Calculated properties

Q: What does r²SCAN give for rock salt ThC?
A: The shear modulus is 78 GPa and the Young's modulus is 196 GPa.

Q: What does GGA-PBEsol give for the (111) surface plane of Ba-Sn compound Ba<sub>3</sub>Sn<sub>5</sub> (No. 63)?
A: The surface energy is 0.5 J/m2.

Task: estimate the r²SCAN result for the (102) surface of Mg16TiSn7Ge8P32 (I-4).
Answer: surface energy 0.8 J/m2

Q: What does r²SCAN+rVV10 give for Ca<sub>2</sub>Mg<sub>2</sub>As<sub>2</sub>O (No. 139)?
A: The formation energy is -1.8 eV/atom.

Task: estimate the RPBE result for the (110) surface plane of Ac<sub>2</sub>TlGe<sub>2</sub> (actinium thallium germanide) (No. 127).
Answer: adsorption energy of whole N2 in RPBE -0.37 eV

Q: What does r²SCAN give for O<sub>i</sub> in Co-Al compound CoAl<sub>2</sub> (No. 227)?
A: The binding energy of one added O atom is 2.87 eV, the volume that one added O atom takes up is 9.0 Å³ and the change of the cell's net moment with one O atom added is 0.32 μB.

Task: estimate the r²SCAN result for the (010) surface plane of Na<sub>2</sub>CdTe<sub>2</sub> (sodium cadmium telluride) (No. 72).
Answer: ionization potential 5.0 eV

Task: estimate the r²SCAN result for the (11-20) surface plane of Hf-Zr compound HfZr<sub>3</sub> (No. 194).
Answer: surface energy 1.8 J/m2

Task: estimate the r²SCAN result for the La-Pt compound La<sub>5</sub>Pt<sub>4</sub> (No. 12).
Answer: density 9.01 g/cm³, energy above competing phases 25 meV/atom, cohesive energy 5.84 eV/atom and states at Fermi level 0.70 per eV per atom

Task: estimate the r²SCAN result for a neutral Ba vacancy in BaPd3Cu2 (P6/mmm).
Answer: change of the net moment by a vacancy 0.00 μB

Task: estimate the r²SCAN+rVV10 result for ZrTe<sub>3</sub> (zirconium telluride) (No. 11).
Answer: volume 30 Å³/atom
Experiment gives it a volume of 28.95 Å³/atom (293 K, diffraction).

Q: What does r²SCAN give for Hf4C2O (C2/m)?
A: The formation energy is -1.4 eV/atom.

Q: What does the study of doping limits (r²SCAN, against HSE06's band edges) give for KGe<sub>2</sub>N<sub>3</sub> (No. 36)?
A: The n-type doping limit below the conduction-band bottom is 0.15 eV, the p-type doping limit above the valence-band top is 0.72 eV and the higher doping limit is 0.72 eV.

Q: What does the study of a defect in HSE06 (with r²SCAN's lattice and size correction) give for V on Bi's site in Y3BiS6 (P21/m)?
A: The defect's donor level by HSE06, below the conduction-band bottom is 1.52 eV, the defect's acceptor level by HSE06, above the valence-band top is 1.10 eV and the defect's deepest level by HSE06, from the nearer band edge is 1.10 eV.

Q: What does an optimally tuned hybrid (PBE-based) give for GeSiS<sub>4</sub> (No. 82)?
A: The tuned share of exact exchange at short range is 29.8 % and the spread of the Wannier function that it's tuned on is 1.95 Å².

Q: What does r²SCAN give for ZrTaSi (zirconium tantalum silicide) (No. 139)?
A: The mean surface energy of the equilibrium shape is 2.202 J/m², the flatness of the equilibrium shape is 1.14, the elongation of the equilibrium shape is 1, the sphericity of the equilibrium shape is 0.93 and the formation energy of a 5 nm particle is -0.443 eV per atom.

Q: What does GGA-PBEsol give for the (10-12) surface plane of Ti<sub>2</sub>TlC (titanium thallium carbide) (No. 194)?
A: The surface energy is 2.0 J/m2.

Task: estimate the r²SCAN+rVV10 result for the Fe-Cu-Al compound FeCuAl (No. 129).
Answer: volume 12 Å³/atom

Q: What does r²SCAN give for AuTa<sub>2</sub>S<sub>4</sub> (gold tantalum sulfide) (No. 44)?
A: The volume is 21 Å³/atom.

Q: What does r²SCAN give for the Pr-Hf-Pt compound PrHfPt (No. 129)?
A: The volume is 25 Å³/atom.

Task: estimate the r²SCAN result for the Mn-Fe-Al compound MnFeAl (No. 62).
Answer: magnetic moment 1.9 μB/atom

Task: estimate the r²SCAN result for SrNi5As3 (Cmcm).
Answer: formation energy -0.6 eV/atom

Task: estimate the HSE06 result for Na2SnTeO6 (P21/c).
Answer: formation energy -1.5 eV/atom

Q: What does r²SCAN give for MnZr<sub>27</sub>Te<sub>26</sub> (manganese zirconium telluride) (No. 187)?
A: The magnetic moment is 0.0 μB/atom.

Q: What does r²SCAN+U+rVV10 give for BaNi4O8 (R-3m)?
A: The density is 4.73 g/cm³ and the energy above competing phases is 76 meV/atom.

Task: estimate the r²SCAN+rVV10 result for Na<sub>2</sub>HgSnS<sub>4</sub> (sodium mercury tin sulfide) (No. 82) (element: Sn).
Answer: range of the isomer shifts of ¹¹⁹Sn's sites 0.00 mm/s and quadrupole splitting of ¹¹⁹Sn 0.47 mm/s

Q: What does GGA-PBEsol give for Mo3Zn3N (Fd-3m)?
A: The magnetic moment is 0.0 μB/atom.

Task: estimate the HSE06 result for Sr<sub>2</sub>La<sub>2</sub>O<sub>5</sub> (strontium lanthanum oxide) (No. 64).
Answer: volume 16 Å³/atom

Q: What does r²SCAN+U give for Ba<sub>3</sub>Cr<sub>4</sub>Sb(PO<sub>4</sub>)<sub>8</sub> (No. 1) (remark: the magnetic order is undecided)?
A: The magnetic moment is 0.2 μB/atom.

Task: estimate the r²SCAN result for NiZnBi (F-43m).
Answer: bulk modulus 94 GPa

Q: What does r²SCAN give for the (0001) surface plane of D019 Ti<sub>3</sub>Al (remark: on (0001), with the saddle 0.87 eV below the gas)?
A: The barrier to splitting gaseous H2O in r2SCAN is 0.00 eV.

Task: estimate the HSE06 result for TaMo<sub>2</sub>O<sub>6</sub> (tantalum molybdenum oxide) (No. 136) (remark: without spin-orbit coupling).
Answer: complexity factor of the electrons in HSE06 0.9, electron mass in HSE06, in the lightest direction 1.07 mₑ, electron mass in HSE06, in the heaviest direction 1.12 mₑ, least vertical distance from the electrons' band to the next, near its edge, in HSE06 0.61 eV, assured complexity factor of the electrons in HSE06 0.9 and assured density-of-states mass of the electrons in HSE06 0.98 mₑ